We ran HSE06 hybrid DFT on Ta3Co4Ge4 in Immm, orthorhombic and found that its theoretical band gap is 0.00 eV. We ran HSEsol on Sr2LuAsO6 in C2/m, monoclinic (with the lattice vectors of Sr2LuSbO6) and found that its theoretical band gap is 4.36 eV. We ran SevenNet-0 (machine-learned potential) on MgTi3Cu4 in R-3m, rhombohedral and found that its volume is 14.8 Å³/atom. We ran PBEsol+D3 on InSnBi in I4mm, tetragonal and found that its volume is 26.8 Å³/atom. We ran PET-OMAD-S (machine-learned potential) on Sn4ZnSe2Te3 in R3m and found that its elastic constant C11 is 27.99 GPa, its elastic constant C12 is 65.10 GPa, its elastic constant C13 is 35.10 GPa, its elastic constant C33 is 66.50 GPa and its elastic constant C44 is -0.54 GPa. We ran DFT (PBEsol) on BeCuGaS3 in Cc, monoclinic and found that its volume is 16.8 Å³/atom. When MgO in Fm-3m, cubic is calculated with rVV10, the theoretical band gap is 4.47 eV. In the lab, MgO (Fm-3m) shows a band gap of 7.8 eV. We ran DFT (PBEsol) on rock-salt GeC and found that its density of states within about 0.2 eV of the Fermi level is 0.423 states/eV per atom, its mean Fermi velocity is 6.991 10⁵ m/s and its energy relative to the R3m structure is 786.1 meV/atom. When Co4Al3Si in R3, rhombohedral is calculated with HSE06 hybrid DFT, the formation energy is -0.28 eV/atom. When Nb2Ni5Al in Pmmm, orthorhombic is calculated with r2SCAN meta-GGA, the density is 8.205 g/cm³, the mean distance to the nearest neighbour is 2.522 Å, the lattice constant a is 3.299 Å, the lattice constant b is 3.937 Å, the lattice constant c is 7.888 Å and the mean distance from the Ni site to its 12 nearest neighbours is 2.634 Å. We ran rev-vdW-DF2 on W2Ti2STe7 in P3m1, trigonal and found that its density of states within about 0.4 eV of the Fermi level is 0.493 states/eV per atom. When TiV2CrC4 in R3m (+1.5% biaxial strain in the (0001) plane) is calculated with DFT (PBEsol), the volume is 9.0 Å³/atom. When Ba2UCuO6 in I4/m, tetragonal is calculated with r2SCAN meta-GGA, the net magnetic moment is 0.10 μB/atom. When PdSn3P4 in Amm2, orthorhombic is calculated with DFT (PBEsol), the density of states within about 0.4 eV of the Fermi level is 0.285 states/eV per atom and the energy relative to the I-42m order is 35.26 meV/atom. We ran PET-OMAD-S (machine-learned potential) on YMoN3 in Ama2, orthorhombic and found that its lowest optical phonon at the zone centre (negative if imaginary) is 77.53 cm⁻¹. When CuMoO4 in P4/nbm is calculated with MS-PBEl, the density of states within about 0.4 eV of the Fermi level is 0.501 states/eV per atom, the spin polarisation near the Fermi level is -84.11 % and the largest spin moment on one atom is 0.618 μB. When C7H7ClO4 in P-1 is calculated with r2SCAN+D3(BJ) (remark: doubtful: two programs disagree under rVV10), the lattice constant a is 3.676 Å. As measured, it has a = 3.729, b = 8.243, c = 13.056 Å (single crystal, 120 K, single-crystal diffraction, on the paper's own axes). When Sc3Pd2Hg in P4/mmm, tetragonal is calculated with vdW-DF-cx, the density of states within about 0.2 eV of the Fermi level is 0.757 states/eV per atom. We ran r2SCAN meta-GGA on Pb4Hg2Se3Te3 in Cm, monoclinic (1.5 GPa) and found that its theoretical band gap is 0.00 eV. When Cu3Au2AgPb2 in Amm2, orthorhombic is calculated with PET-OMat-S (machine-learned potential), the formation energy is 0.08 eV/atom. We ran OFR2 on Sr6AgIn in I4/mmm and found that its density of states within about 0.2 eV of the Fermi level is 1.042 states/eV per atom. We ran r2SCAN meta-GGA on CaZnBiSb in I4/mmm, tetragonal (+0.5% (100) biaxial strain) and found that its lattice constant c is 22.11 Å, its density is 6.676 g/cm³, its mean distance to the nearest neighbour is 3.012 Å, its shortest distance from Sb to its first shell of neighbours is 2.775 Å, its longest distance from Sb to its first shell of neighbours is 2.788 Å and its strain normal to the (100) plane is -0.314 %. When Sc3RhCo2 in I4/mmm, tetragonal (4.5 GPa) is calculated with BEEF-vdW, the density of states within about 0.4 eV of the Fermi level is 0.473 states/eV per atom, the spin polarisation near the Fermi level is 10.78 % and the largest spin moment on one atom is 0.555 μB. We ran DFT (PBEsol) on Hf6SnBi2 in P-62c, hexagonal and found that its bulk modulus is 119 GPa. When TaS2 in P42/mnm is calculated with DFT-LDA, the formation energy is -1.22 eV/atom. As measured, TaS2 (phase not stated) has a formation enthalpy of -354 kJ/mol, or -1.223 eV/atom (298.15 K). We ran DFT-LDA on Co8Fe4AlSi3 in Pm-3m, cubic and found that its density of states within about 0.4 eV of the Fermi level is 1.108 states/eV per atom, its spin polarisation near the Fermi level is -65.60 % and its largest spin moment on one atom is 2.644 μB. When Hf2GeAs3 in P-4m2, tetragonal is calculated with DFT (PBEsol) (remark: without LO-TO splitting), the highest zone-center phonon frequency is 214 cm-1. We ran PET-MAD-S 1.6 (machine-learned potential) on MgPbZn2Te4 in Amm2, orthorhombic and found that its lowest optical phonon at the zone centre (negative if imaginary) is 26.54 cm⁻¹. When CoAu2SnIn in P3m1 is calculated with OFR2 (remark: doubtful: it includes the strain energy of another functional's geometry), the formation energy is -0.01 eV/atom. We ran DFT (PBEsol) on cubic LaAlO3 (+1% (001) biaxial strain) and found that its theoretical smallest direct gap is 3.419 eV. When unstrained LaAlO3 (R-3c) is measured, the band gap is 5.6 eV (single crystal, optical measurement). We ran mBEEF on Ag3AuSb4Te4 in P-1 (P-1 order with 50% unlike pairs) (remark: doubtful: it includes the strain energy of another functional's geometry) and found that its energy relative to the Cm order is -1.640 meV/atom. We ran HSE06 hybrid DFT on Ba2La2Cu2Se3S3 in Pm, monoclinic (+4.5% (001) biaxial strain) and found that its theoretical band gap is 2.01 eV.